KNaSbNbO6 [F-43m] by GGA-PBE → average volume per atom 13 Å³ per atom
Hf₂NbN₂ [No. 160] by GGA-PBE → average volume per atom 13 Å³ per atom
Zr2NbN3 [Immm], +2.4% biaxial strain in the (001) plane, other dimensions held by GGA-PBE → calculated band gap E_g 0.0 eV
Be2RuPt [P4/mmm], at 6 GPa by GGA-PBE → average volume per atom 11 Å³ per atom
CdZnMo₂O₈ [No. 3] by GGA-PBEsol → electron effective mass m* 1.48 m0
cotunnite (PbCl₂), +0.8% uniaxial strain parallel to [100] by GGA-PBE → calculated band gap E_g 3.9 eV; vs experiment: unstrained PbCl2 (orthorhombic, Pnma): band gap 4.88 eV (298 K)
MoSe₂, free-standing 2D crystal, isotropic in-plane strain of +1% by revPBE → E(ε) − E(0) 2.275 meV/atom, mean in-plane stress (σ_xx + σ_yy)/2 (negative in compression) 1.245 N/m
HfZrNO [R3m] by DFT-LDA → DOS within ~0.2 eV of E_F 0.371 states/eV per atom, Fermi-surface average of v_F 7.059 10⁵ m/s
Sr₂PbSnO₆ [No. 225], in the unit cell of Sr₂TiSnO₆ by rVV10 → electron effective mass m* 0.20 m0
ZnHgSeTe [No. 25] by GGA-PBE → B_0 43 GPa
CrBr₃, free-standing 2D crystal by GGA-PBE → max. atomic spin moment m_s 2.738 μB
Fe₃Co₂Ni [No. 65], +1.5% uniaxial strain parallel to [100] by GGA-PBEsol → length of lattice vector a 3.852 Å, unit-cell edge length b 11.48 Å, length of lattice vector c 2.977 Å, density 8.676 g/cm³, mean nearest-neighbour distance 2.419 Å, minimum first-shell distance around Fe 2.405 Å
InS [No. 187] by PBE+D3(BJ) → lowest zone-center optical phonon frequency (negative if imaginary) 21.80 cm⁻¹
ZrSiO₄ [No. 216], at 5 GPa by PET-OMat-S (machine-learned potential) → lowest zone-center optical phonon frequency (negative if imaginary) -116.5 cm⁻¹
WMoS4 [P-6m2], -1% biaxial strain in the (0001) plane by mBJ → calculated smallest valence-to-conduction band gap at the same k-point 1.665 eV; vs experiment: unstrained WMoS4 (alloy, P63/mmc): smallest direct gap 1.92 eV (80 K, reflectance)
Re₂Se₃Te [No. 31] by PBE+D3(BJ) → average volume per atom 20 Å³ per atom